Simulation summary

Crystal	Space group	System	Method	Remark	Result	experiment
Ta2O5	C2/m	-	HISS+SOC	doubtful: a label or description may not fit the structure that was computed	calculated smallest valence-to-conduction band gap at the same k-point 5.662 eV	Ta2O5 (Amm2): band gap 4.0 eV (powder, diffuse reflectance)
MgLa2SiO6	I4/m, tetragonal	-	DFT-HSE06	-	calculated smallest valence-to-conduction band gap at the same k-point 5.114 eV; harmonic mean of the directional hole effective masses 1.409 m_e	-
GaAl3As4	P-4m2, tetragonal	-	TASK	-	calculated smallest valence-to-conduction band gap at the same k-point 2.453 eV	Ga0.25Al0.75As (alloy, F-43m): smallest direct gap 2.42 eV (300 K, Schottky barrier photoresponse)
K4InI3Br2	C2/m	+2% uniaxial strain along [010]	DD-r²SCANH	-	calculated smallest valence-to-conduction band gap at the same k-point 4.696 eV	-
TlIn3H4Se4	P1, triclinic	-	TASK	-	calculated smallest valence-to-conduction band gap at the same k-point 1.897 eV	-
LiSb3O4Cl2	Amm2, orthorhombic	+3% biaxial strain in the (100) plane, other dimensions held	PBE0	-	calculated smallest valence-to-conduction band gap at the same k-point 4.079 eV; strain energy E_s 11.02 meV atom⁻¹; average in-plane normal stress (+ tensile, − compressive) 3.227 GPa	-
CuZnGaSe3	Cm, monoclinic	-	HISS+SOC	-	calculated smallest valence-to-conduction band gap at the same k-point 1.601 eV	-
zinc-blende MgSe	F-43m, cubic	+2.25% biaxial strain in the (111) plane, other dimensions held	DFT-PBEsol	-	calculated smallest valence-to-conduction band gap at the same k-point 2.254 eV	unstrained MgSe (zincblende, F-43m): band gap 4.0 eV
Mg2Zn3Se3Te2	R3m	-	DFT-HSE06	-	calculated smallest valence-to-conduction band gap at the same k-point 1.716 eV	-
As2SSe2	C2/m, monoclinic	-	vdW-DF2	-	calculated smallest valence-to-conduction band gap at the same k-point 0.795 eV	-
Mg3ZnO4	C2/m, monoclinic	-0.8% biaxial strain in the (010) plane	SCAN0	-	calculated smallest valence-to-conduction band gap at the same k-point 6.917 eV	-
BeCd2Te3	P3m1, trigonal	-1.2% biaxial strain in the (0001) plane	evGW0@r²SCAN	-	calculated smallest valence-to-conduction band gap at the same k-point 2.104 eV	-